* Al₂HfO₆Pb (P4/mmm), on the lattice of BaAl2HfO6: PBEsol (remark: doubtful) hole effective mass (harmonic mean over directions) 2.178 m₀
* FeCoPtNi (Pmmm): PBEsol lattice parameter a 3.583 Å, b-axis lattice constant 3.608 Å, c-axis length 3.685 Å, crystal density 12.85 g/cm³, ⟨dNN⟩ 2.542 Å, minimum first-shell distance around Co 2.542 Å
* Al₃As₇Ga₂In₂ (I4̄m2): r2SCAN V/N 24.3 A^3/atom
* ordered Si₀.₅Sn₀.₅ (F4̄3m): r2SCAN (remark: doubtful: it includes the strain energy of another functional's geometry) ΔE relative to R3m -3.06 meV per atom
* Se₅TaV (I4mm), on the lattice of TaNbSe5: PBEsol magnetic moment 0.13 μB/atom
* ordered Mg₀.₅Zn₀.₅O (R3̄m), +1.5% biaxial strain in the (0001) plane: PBE electron effective mass 0.26 m₀
* Cl₆InLiTl₂ (P4/mmm): PET-OMat-S (machine-learned potential) single-crystal elastic constant C44 4.58 GPa
* boron nitride (BN) (P6̄m2), -1.5% uniaxial strain along [11-20]: rev-vdW-DF2 (remark: without LO-TO splitting) highest-frequency Γ mode without LO–TO splitting 1386 cm-1; vs lab value: unstrained BN (hexagonal, AA' stacking, P63/mmc): highest zone-centre phonon 1367 cm⁻¹ (infrared spectroscopy)
* dimercury oxide (Hg₂O) (Pn3̄m): PBE+D3(BJ) (remark: doubtful) average DOS within approximately ±0.2 eV of the Fermi level 0.224 states/eV per atom
* CoFeNi₂ (Pmmm): EAM (force field) min. optical phonon freq. at Γ (imag. as negative) 105.5 cm-1
* elemental ruthenium (Ru): PET-OMat-S (machine-learned potential) single-crystal elastic constant C44 155.5 GPa, Voigt-Reuss-Hill Poisson ratio ν_VRH 0.250, speed of sound (longitudinal, polycrystalline) 6.598 km s⁻¹, transverse wave speed cT in a polycrystalline solid 3.810 km s⁻¹, elastic-constant Debye temperature TD 525.4 K; vs lab value: C44 189.2 GPa (hexagonal, single crystal, 293 K, ultrasonic), Poisson's ratio 0.25 (hcp), longitudinal speed of sound 6.75 km/s (single crystal), transverse speed of sound 3740 m/s (hcp), Debye temperature 580 K (A3)
* double perovskite strontium copper tellurate, +1.6% biaxial strain in the (001) plane: r2SCAN lattice parameter a 5.510 Å, c-axis length 8.378 Å, crystal density 6.036 g/cm³, ⟨dNN⟩ 2.080 Å, minimum first-shell distance around O 1.910 Å, longest O–neighbour distance in the first coordination sphere 2.012 Å; vs lab value: unstrained Sr2CuTeO6 (I4/m): a = 5.432, c = 8.467 Å (powder XRD)
* ordered Sn₀.₇₅Si₀.₂₅O₂ (R3̄): PBEsol electron effective mass 0.17 m₀
* GeN₄Si₂ (Pm), -1% uniaxial strain along [001]: PBE longest Si–neighbour distance in the first coordination sphere 1.786 Å, average transverse strain 0.295 %
* boron monophosphide (BP) (P6₃/mmc): rev-vdW-DF2 polycrystalline shear modulus in the Voigt-Reuss-Hill approximation 48.31 GPa, aggregate Young's modulus Y (VRH) 118.6 GPa, single-crystal elastic constant C11 405.0 GPa, single-crystal elastic constant C12 113.2 GPa, single-crystal elastic constant C13 -0.69 GPa, single-crystal elastic constant C33 29.86 GPa; vs lab value: BP (F-43m): shear modulus 157 GPa (polycrystal, derived from nanoindentation modulus and X-ray bulk modulus), Young's modulus 324 GPa
* ordered Sn₀.₂₅Ge₀.₂₅Si₀.₅O₂ (Pmmm): r2SCAN hole effective mass (harmonic mean over directions) 1.441 m₀